Compound & Symmetry & Case & Method & Remark & Result & experiment \\
\hline
CdSe & P4₂/mnm & - & Hartree-Fock & - & theoretical smallest direct gap 7.691 eV & CdSe (hexagonal, P63mc): band gap = 1.8 eV \\
Mg₂SiO₄ & Fd-3m & under uniaxial strain of +1.5% in the [111] direction & DD-RSH-CAM & - & theoretical smallest direct gap 9.067 eV & unstrained Mg2SiO4 (forsterite, Pnma): band gap = 8.7 eV (300 K, normal-incidence specular reflectance) \\
In₂S₃ & R-3c & (11-20)-plane biaxial strain: -3% & mBJ & - & theoretical smallest direct gap 2.061 eV & unstrained In2S3 (β, tetragonal, spinel type, I41/amd): smallest direct gap = 2.03 eV \\
Ga2AlIn2As5 & R3m & - & HSE06 & - & theoretical smallest direct gap 0.810 eV; hole effective mass (harmonic mean over directions) 0.149 mₑ & - \\
Ga₃B₂As₅ & I-4m2 & - & DD-r²SCANH & - & theoretical smallest direct gap 0.913 eV & - \\
Nowotny–Juza LiZnAs & - & under uniaxial strain of +1% in the [110] direction & HSE06 & - & theoretical smallest direct gap 1.554 eV & unstrained LiZnAs (F-43m): band gap = 1.5 eV (direct) \\
NaInSe2 & R-3m & - & PBEsol+D3(BJ) & - & theoretical smallest direct gap 1.299 eV & - \\
SrZnO₂ & R-3m & - & HSE06 & - & theoretical smallest direct gap 4.500 eV & SrZnO2 (Pnma): band gap = 3.95 eV (nanostructure, optical absorption edge) \\
PbMgSnS₃ & P3m1 & - & PBEsol & doubtful: the gap is so narrow that the bands may be crossed or inverted & theoretical smallest direct gap 0.361 eV & - \\
ilmenite CdSnO₃ & R-3 & (10-10)-plane biaxial strain: -2.4% & TPSS & - & theoretical smallest direct gap 1.420 eV & unstrained CdSnO3 (ilmenite, R-3): band gap = 3.07 eV \\
SrO₂ & Cmcm & (001)-plane biaxial strain: +2% & WC & - & theoretical smallest direct gap 2.889 eV & - \\
CdIn₄P₄Se & R3m & strained +1.2% in shear between [1-100] and [11-20] & HSE06 & - & theoretical smallest direct gap 1.184 eV; total energy per atom referenced to zero strain 0.415 meV per atom; shear stress τ 0.419 GPa & - \\